Simulation summary

Cs2ZnSi [Cmcm] by HSE06 -> theoretical minimum direct band gap 0.966 eV, mh* (harmonic average over directions) 0.594 m_e
BaMgAg2As2O8 [P-3] by B1WC -> theoretical minimum direct band gap 3.739 eV
PtSSe [No. 186] by revPBE0 -> theoretical minimum direct band gap 2.252 eV
anatase TiO2 by HSE06+D3(BJ) -> theoretical minimum direct band gap 3.978 eV [lab value: smallest direct gap = 3.98 eV (anatase, experiment quoted from earlier work)]
In4NaI5 [No. 166], biaxial ε∥ = +3.6%, (0001) plane by HSE06 -> theoretical minimum direct band gap 2.142 eV
CdGaAsSe [R3m] by M06-SX -> theoretical minimum direct band gap 1.093 eV
CH4N2S [No. 14], at 8 gigapascals by HISS -> theoretical minimum direct band gap 5.488 eV
Na2SiSe3 [P21/c] by HSE06 -> theoretical minimum direct band gap 3.035 eV
ordered CuSbSe0.75S0.25Te [No. 6], biaxial ε∥ = -1%, (001) plane by r2SCANh -> theoretical minimum direct band gap 1.059 eV
Li10GeP2S12 [No. 105] by r²SCAN -> theoretical minimum direct band gap 2.531 eV
Al2Ga4AsSb5 [No. 5], biaxial ε∥ = +1%, (001) plane by M06-2X -> theoretical minimum direct band gap 3.337 eV
ordered Si0.375Ge0.625 [No. 160], biaxial ε∥ = +3%, (0001) plane by GW (G0W0@r2SCAN) -> theoretical minimum direct band gap 0.569 eV
C6H8FNO2 [No. 76] by HSEsol -> theoretical minimum direct band gap 6.909 eV
SeS [No. 1], +3% biaxial (001) strain at constant perpendicular cell length by HSE06+D3 -> theoretical minimum direct band gap 3.150 eV, energy difference ΔE with respect to the unstrained lattice 1.605 meV per atom, mean in-plane normal stress in the tension-positive convention 0.316 GPa
PbMgRbCs [No. 40], at the lattice parameters of CsKMgPb by HSE12s -> theoretical minimum direct band gap 0.404 eV
ordered Zr3Mo0.5W0.5N6 [No. 8] by PBEsol -> theoretical minimum direct band gap 1.694 eV
SnCu2S2Te [No. 44] by HSE06 -> theoretical minimum direct band gap 0.779 eV
Pb3ZnO4 [No. 38] by DD-r2SCANH -> theoretical minimum direct band gap 1.676 eV, median optical excitation energy 6.097 eV
C4O2Se4 [No. 14], at 1.5 gigapascals by PBEsol+D3(BJ) -> theoretical minimum direct band gap 2.407 eV
ordered HfS0.2Se1.8 [No. 156] by HISS+SOC -> theoretical minimum direct band gap 2.214 eV
Ta3V3N10 [Amm2], -0.5% biaxial strain in the (001) plane by r²SCAN -> theoretical minimum direct band gap 0.682 eV
AlGaSe3 [No. 36], +2% uniaxial deformation along [001], cell otherwise fixed by HSE06+D3(BJ) -> theoretical minimum direct band gap 1.721 eV
Ta2O5 [No. 65] by r²SCAN -> theoretical minimum direct band gap 3.322 eV [lab value: Ta2O5 (Amm2): band gap = 4.0 eV (powder, diffuse reflectance)]
chalcopyrite ZnSiP2 [No. 122], -2.4% biaxial (110) strain at constant perpendicular cell length by revPBE0 -> theoretical minimum direct band gap 2.455 eV [lab value: unstrained ZnSiP2 (I-42d): smallest direct gap = 2.96 eV (300 K, electroreflectance)]